Calculated properties

Task: estimate the r2SCAN result for a Fe-for-Co substitution in YCo2SiP [I4mm] (1/10 substitution) (remark: doubtful).
Answer: electronic density of states near the Fermi level (within about 0.4 eV) 0.499 states/eV per atom, spin polarisation near the Fermi level 22.22 %, net spin magnetization integrated over the cell 3.632 Bohr magnetons and largest local magnetic moment (spin contribution) 0.836 Bohr magnetons

Task: estimate the r2SCAN result for an Au-for-Ru substitution in ScRuAl5 [P4/mmm] (1/4 substitution).
Answer: electronic density of states near the Fermi level (within about 0.4 eV) 0.306 states/eV per atom

Task: estimate the PBEsol result for a Ni-for-Pt substitution in WPt4 [C2/m] (1/24 substitution).
Answer: electronic density of states near the Fermi level (within about 0.4 eV) 0.846 states/eV per atom

Task: estimate the r2SCAN+SOC result for MoWB [P4/mbm].
Answer: electronic density of states near the Fermi level (within about 0.4 eV) 0.539 states/eV per atom

Q: What does r2SCAN give for a Ge-for-Al substitution in La5Pd2Al [Fmmm] (1/4 substitution)?
A: The electronic density of states near the Fermi level (within about 0.4 eV) is 1.066 states/eV per atom.

Q: What does LDA give for Nb4C5 [I4/m]?
A: The electronic density of states near the Fermi level (within about 0.4 eV) is 0.409 states/eV per atom.

Q: What does HSE06 give for a Ni-for-Fe substitution in D019 Fe3Ga (1/18 substitution)?
A: The electronic density of states near the Fermi level (within about 0.4 eV) is 0.374 states/eV per atom, the spin polarisation near the Fermi level is -39.64 %, the net spin magnetization integrated over the cell is 47.11 Bohr magnetons and the largest local magnetic moment (spin contribution) is 3.021 Bohr magnetons.

Q: What does optB88-vdW give for a Ca-for-Ir substitution in IrGe4 [P3121] (1/6 substitution)?
A: The electronic density of states near the Fermi level (within about 0.4 eV) is 0.318 states/eV per atom.

Q: What does r2SCAN give for RhCo8S8 [I4/mmm]?
A: The electronic density of states near the Fermi level (within about 0.4 eV) is 0.433 states/eV per atom.

Task: estimate the r2SCAN result for a Sc-for-Zr substitution in ZrV2Ga4 [I4/mmm] (1/4 substitution).
Answer: electronic density of states near the Fermi level (within about 0.4 eV) 0.450 states/eV per atom

Q: What does AM05 give for Ti6GeSi2 [P31m]?
A: The electronic density of states near the Fermi level (within about 0.4 eV) is 0.711 states/eV per atom.

Task: estimate the WC result for a neutral Pt vacancy (site 1 of 3) in Pt5Cu3 [R-3m] (32-atom simulation cell).
Answer: electronic density of states near the Fermi level (within about 0.4 eV) 0.809 states/eV per atom

Q: What does HSE06 give for rock-salt CrN [Fm-3m] (remark: not the ground state)?
A: The electronic density of states near the Fermi level (within about 0.4 eV) is 0.043 states/eV per atom, the spin polarisation near the Fermi level is 84.14 % and the largest local magnetic moment (spin contribution) is 2.680 Bohr magnetons.
When it is measured, the ordered moment is 2.4 μB (for Cr, in the orthorhombic phase below the Néel point, by neutron diffraction).

Task: estimate the r2SCAN result for an Au-for-Pt substitution in Cu3Au-type TiPt3 (1/24 substitution).
Answer: electronic density of states near the Fermi level (within about 0.4 eV) 0.833 states/eV per atom

Task: estimate the optPBE-vdW result for BaInTeO6 [P312].
Answer: electronic density of states near the Fermi level (within about 0.4 eV) 0.786 states/eV per atom

Q: What does PBEsol give for a neutral O self-interstitial in LaCu7O12 [Im-3] (40-atom simulation cell)?
A: The electronic density of states near the Fermi level (within about 0.4 eV) is 0.455 states/eV per atom.

Task: estimate the HSE06 result for HfZrV2C3N [P2/m].
Answer: electronic density of states near the Fermi level (within about 0.4 eV) 0.242 states/eV per atom and alloy formation enthalpy from the R-3m parent compounds Hf2V2C3N and Zr2V2C3N 0.450 meV/atom

Task: estimate the LDA result for ordered Mg0.5Zn0.5Zr2 [P4/mmm].
Answer: electronic density of states near the Fermi level (within about 0.4 eV) 0.965 states/eV per atom

Q: What does PBEsol give for Mg substituting for Nb in A15 Nb3Sn [Pm-3n] (1 in 24)?
A: The electronic density of states near the Fermi level (within about 0.4 eV) is 0.980 states/eV per atom.

Task: estimate the PBEsol result for a neutral P vacancy in La3Rh9P2 [P-3m1] (28-atom simulation cell).
Answer: electronic density of states near the Fermi level (within about 0.4 eV) 0.815 states/eV per atom

Task: estimate the HSE06 result for Au7Ag2 [P-31m] (remark: doubtful).
Answer: electronic density of states near the Fermi level (within about 0.4 eV) 0.285 states/eV per atom

Q: What does r2SCAN give for a neutral Sb interstitial in La2Pd4AuSb3 [P-4m2] (30-atom cell)?
A: The electronic density of states near the Fermi level (within about 0.4 eV) is 0.420 states/eV per atom.

Q: What does OFR2 give for Sn substituting for Pd in Pd3Te8 [R-3] (1 in 9)?
A: The electronic density of states near the Fermi level (within about 0.4 eV) is 0.560 states/eV per atom.

Q: What does LDA give for ZrCuGeAs [P4/nmm]?
A: The electronic density of states near the Fermi level (within about 0.4 eV) is 0.189 states/eV per atom.

Q: What does PBEsol give for a S-for-N substitution in YTaN2 [R-3m] (1/14 substitution)?
A: The electronic density of states near the Fermi level (within about 0.4 eV) is 0.341 states/eV per atom.

Q: What does WC give for a neutral La vacancy in SrLa2AlO [P4/mmm] (30-atom simulation cell)?
A: The electronic density of states near the Fermi level (within about 0.4 eV) is 0.621 states/eV per atom.

Task: estimate the TM result for an O-for-N substitution (site 2 of 5) in Hf3Ti4C2N5 [R3m] (20% O substitution) (remark: doubtful: the average over energy may be far from the value at the Fermi level itself, and can even change the other way).
Answer: electronic density of states near the Fermi level (within about 0.4 eV) 0.361 states/eV per atom

Q: What does rev-vdW-DF2 give for Ta4V3 [P6/mmm]?
A: The electronic density of states near the Fermi level (within about 0.4 eV) is 1.056 states/eV per atom.

Q: What does r2SCAN+D3(BJ) give for V4AgS8 [I-4m2]?
A: The electronic density of states near the Fermi level (within about 0.4 eV) is 0.858 states/eV per atom.

Task: estimate the r2SCAN+D3(BJ) result for SrPd2InSi [P4/nmm].
Answer: electronic density of states near the Fermi level (within about 0.4 eV) 0.505 states/eV per atom

Task: estimate the WC result for a Ta-for-Ti substitution in Ti2In3 [P4/m] (1/12 substitution).
Answer: electronic density of states near the Fermi level (within about 0.4 eV) 0.662 states/eV per atom

Q: What does PBEsol give for a neutral La self-interstitial in La2RhNi3Si4 [P-4m2] (30-atom simulation cell)?
A: The electronic density of states near the Fermi level (within about 0.4 eV) is 0.487 states/eV per atom.